First-principles data

[PBEsol+U] NaZn₂GaO₄ [I4̄2m], +2% biaxial strain in the (110) plane: volume = 11.9 Å³/atom
[GFN1-xTB (tight binding)] Si₂CGe [Pmm2], -0.75% uniaxial strain along [010]: volume = 16.9 Å³/atom
[LDA] A15 Ta₃Au [Pm3̄n], +1% biaxial strain in the (001) plane: volume = 17.2 Å³/atom; vs experiment: unstrained Ta3Au (Pm-3n): volume = 17.78 Å³/atom (diffraction)
[MACE-MPA-0 (machine-learned potential)] Mg₃PtZn₂ [P4/mmm]: volume = 17.1 Å³/atom
[MS0] Mg₂Rh₃In [Cmmm]: volume = 15.2 Å³/atom
[SG4] Ir₂Si [P6̄2m]: volume = 13.8 Å³/atom
[AM05] MoNi [P4/nmm]: volume = 12.9 Å³/atom
[PBEsol] FrAu₂CuTe₂ [C2/m]: volume = 33.5 Å³/atom
[r2SCAN-L] ZrVAg [P4/nmm], at 5 GPa: volume = 17.3 Å³/atom
[revTPSS] Ca₂RuRhGe₂ [P4̄m2]: volume = 20.0 Å³/atom
[PBEsol] GaAl₂NP₂ [P3m1], -1% biaxial strain in the (0001) plane: volume = 16.6 Å³/atom
[HSE06] low-pressure magnesium boron nitride, +1% biaxial strain in the (11-20) plane: volume = 12.5 Å³/atom; vs experiment: unstrained Mg3BN3 (P63/mmc): volume = 12.46 Å³/atom (diffraction)